Simulation summary

1. L21 LaCu2In, -3% uniaxial deformation along [111]: PBEsol unit-cell parameter a 6.758 angstrom, calculated density 8.205 g/cc, nearest-neighbor distance averaged over all atoms 2.814 angstrom, shortest bond length from In to its first coordination sphere 2.782 angstrom, d_max from In to its first coordination shell 2.974 angstrom, mean transverse strain ε_trans 1.099 % [observed: unstrained LaCu2In (Fm-3m): a = 6.845 Å (diffraction)]
2. Li6PAs [P4/mmm]: PBE lowest optical-branch frequency at the BZ center (negative for an imaginary mode) 61.60 1/cm
3. NbTiV2O8 [Pm]: MACE-MPA-0 (machine-learned potential) (remark: without LO-TO splitting) highest phonon wavenumber at q = 0 (without LO–TO splitting) 719 1/cm
4. K3TaO8 [I-42m], +0.75% isotropic strain within the (001) plane: r2SCAN mean atomic volume 15 Å³/atom